DFT results

Crystal & Space group & System & Functional & Bulk modulus B$_{0}$ [GPa] & measured \\
\hline
monticellite (CaMgSiO$_{4}$) & Pnma, orthorhombic & - & r2SCAN & 111 & bulk modulus = 113 GPa (monticellite, single crystal, pressure derivative assumed 4, static compression XRD) \\
hexagonal La$_{2}$O$_{3}$ & - & - & LAK, Reuss's bound, as under hydrostatic pressure & 113 & bulk modulus = 113 GPa (A-type hexagonal) \\
rhombohedral LaAlO$_{3}$ & - & structure relaxed at the r²SCAN level & RPA & 199 & bulk modulus = 190 GPa \\
bcc Fe & Im-3m & - & vdW-DF2 & 161 & bulk modulus = 168.3 GPa (300 K) \\
hcp Cd & P63/mmc & - & SCAN & 53 & bulk modulus = 46.74 GPa (hexagonal close-packed) \\
infinite-layer LaNiO$_{2}$ & - & - & r2SCAN+U, Reuss's bound at 300 K & 144 & - \\
Pb & Fm-3m & - & PBEsol, Reuss's bound at 300 K, on the crystal relaxed again in that & 43 & bulk modulus = 44 GPa (approximate value) \\
scheelite-type CaMoO4 & I41/a & - & vdW-DF3-opt2 & 83 & bulk modulus = 83 GPa \\